{"compound": "IrNi", "space_group": "P4/mmm, No. 123", "method": "r2SCAN meta-GGA", "θ_D from the mean sound velocity [K]": 416.8}
{"compound": "In6P2AsSb3", "space_group": "Pmm2, No. 25", "method": "r2SCAN meta-GGA", "θ_D from the mean sound velocity [K]": 232.4}
{"compound": "hexagonal diamond Si", "space_group": "P63/mmc", "method": "DFT (PBEsol)", "θ_D from the mean sound velocity [K]": 617.8, "experiment": "Si (Fd-3m): Debye temperature = 640 K"}
{"compound": "NiSi", "space_group": "Pmmn, No. 59", "method": "MACE-MPA-0 (machine-learned potential)", "remark": "doubtful: it relaxed to a cell whose proportions differ from the given one's by over 8%", "θ_D from the mean sound velocity [K]": 528.5, "experiment": "NiSi (Pnma): Debye temperature = 497 K (single crystal, calorimetric, T^3 term of the low-temperature specific heat)"}
{"compound": "ordered In0.5Al0.5N", "space_group": "P3m1, No. 156", "method": "DFT (PBE)", "θ_D from the mean sound velocity [K]": 516.5}
{"compound": "γ-MoC", "method": "r2SCAN meta-GGA", "θ_D from the mean sound velocity [K]": 820.6, "experiment": "MoC (phase not stated): Debye temperature = 620 K"}
{"compound": "In5ScN6", "space_group": "Pmm2, No. 25", "method": "DFT (PBE)", "θ_D from the mean sound velocity [K]": 376.3}
{"compound": "Cd5MgS3Se3", "space_group": "P3m1, No. 156", "method": "DFT (PBEsol)", "θ_D from the mean sound velocity [K]": 207.2}
{"compound": "ordered Mg0.5Zn0.5Te", "space_group": "P4/mmm, No. 123", "method": "DFT (PBE)", "θ_D from the mean sound velocity [K]": 219.3}
{"compound": "In2Ga2P3Sb", "space_group": "Amm2, No. 38", "method": "PET-OMat-S (machine-learned potential)", "θ_D from the mean sound velocity [K]": 283.7}
{"compound": "hcp Ag", "space_group": "P63/mmc", "method": "DFT (PBEsol)", "θ_D from the mean sound velocity [K]": 238.5, "experiment": "Ag (Fm-3m): Debye temperature = 226 K"}
{"compound": "Sr2PtSO6", "space_group": "C2/m", "method": "DFT (PBEsol)", "θ_D from the mean sound velocity [K]": 333.8}
{"compound": "In2AlP2As", "space_group": "P3m1, No. 156", "method": "DFT-LDA", "θ_D from the mean sound velocity [K]": 323.2}
{"compound": "Ga2AlP2Sb", "space_group": "P3m1, No. 156", "method": "r2SCAN meta-GGA", "θ_D from the mean sound velocity [K]": 381.3}
{"compound": "MgTa2O6", "space_group": "Cmmm, No. 65", "method": "SevenNet-0 (machine-learned potential)", "θ_D from the mean sound velocity [K]": 476.8}
{"compound": "Sc2LuAlO6", "space_group": "P-6m2, No. 187", "method": "DFT (PBEsol)", "θ_D from the mean sound velocity [K]": 511.3}
{"compound": "Sr2CaO3", "space_group": "P-3m1, No. 164", "method": "revPBE+D3", "θ_D from the mean sound velocity [K]": 486.1}
{"compound": "LuScSi2O7", "space_group": "C2/m", "system": "C2 order with 67% unlike pairs", "method": "SevenNet-0 (machine-learned potential)", "θ_D from the mean sound velocity [K]": 531.7}
{"compound": "Ti2Pt2GeSi", "space_group": "P-4m2", "method": "DFT (PBEsol)", "θ_D from the mean sound velocity [K]": 349.0}
{"compound": "Al7N2P3As2", "space_group": "Imm2, No. 44", "method": "GFN1-xTB (tight binding)", "θ_D from the mean sound velocity [K]": 414.8}
{"compound": "Ga2Al2NP3", "space_group": "Pm", "method": "PET-OMAD-S (machine-learned potential)", "θ_D from the mean sound velocity [K]": 472.9}
{"compound": "In2PAs", "space_group": "Cm", "method": "PET-OMat-S+D3(BJ) (machine-learned potential)", "θ_D from the mean sound velocity [K]": 257.9}
{"compound": "In2GaSb2As", "space_group": "Imm2, No. 44", "method": "DFT (PBEsol)", "remark": "doubtful", "θ_D from the mean sound velocity [K]": 222.8}
{"compound": "LiInO2", "space_group": "R-3m, No. 166", "method": "MACE-MPA-0 (machine-learned potential)", "θ_D from the mean sound velocity [K]": 407.9}